Calculated properties

PbSb₂O₆ (P3̄1m) by DFT-PBE → mean atomic volume 15.3 Å^3/atom; vs measured: volume = 14.54 Å³/atom (diffraction)
PtCo₇ (Fm3̄m) by DFT-r2SCAN → highest magnetic moment on any atom 2.04 μB, volume magnetization μ0M 1.74 T, absolute DOS spin polarization at EF 68 %, energy by which FM order is favored over the best competing order 128.4 meV per magnetic atom
CaMoF6 (Fm-3m) by r2SCAN+U → E_form -3.31 eV per atom
Mn₂Ba₇O₉ (P1̄) by r2SCAN+U → net magnetization 0.00 μB/atom
Mn₅Ca₃O₁₂ (R3) by DFT-r2SCAN → density 4.82 g cm⁻³, ΔE vs. competing phases 76 meV per atom, cohesive energy Ec 5.26 eV per atom
AlMn₅Te₈ (P3m1) by r2SCAN+rVV10 → mean atomic volume 25.8 Å^3/atom
alpha-BeCl2 (Ibam) by derived from diffusion Monte Carlo on cohesion (with LDA's fixed nodes, against r2SCAN+rVV10) → DMC lowering of the cohesive energy 0.16 eV per atom
Cs6Cr5S8 (Cm) by DFT-r2SCAN → E_form -1.12 eV per atom
CuLiSe (P6₃/mmc) by HSE06+D3 → computed direct band gap 1.48 eV, density 5.48 g cm⁻³, ΔE vs. competing phases 77 meV per atom
K2CoMnSe4 (C222) by DFT-r2SCAN → density 4.08 g cm⁻³, cohesive energy Ec 3.31 eV per atom, Fermi-level density of states 0.27 per eV per atom
YRe3B2 (P6/mmm) by DFT-r2SCAN → density 13.42 g cm⁻³, cohesive energy Ec 6.74 eV per atom, Fermi-level density of states 0.617 per eV per atom
Cu₃AgGe₄O₁₂ (P2/m) by DFT-r2SCAN → highest magnetic moment on any atom 0.69 μB, volume magnetization μ0M 0.00 T, energy by which FM order is favored over the best competing order -56 meV per magnetic atom
KNaFeO(PO4) (P21/m) by DFT-HSE06 → E_form -2.17 eV per atom
AuFeSr₂O₆ (C2/m) by r2SCAN+U → highest magnetic moment on any atom 3.82 μB, volume magnetization μ0M 0.00 T, energy by which FM order is favored over the best competing order -122 meV per magnetic atom
Ru₄FeHfGe₂ (P4/mmm) by r2SCAN+rVV10 → E_form -0.47 eV per atom
Rb3W2Cl9 (P63/mmc) by HSEsol → computed direct band gap 2.04 eV, computed band-gap energy (incl. SOC) 1.85 eV, density 4.16 g cm⁻³, ΔE vs. competing phases 28 meV per atom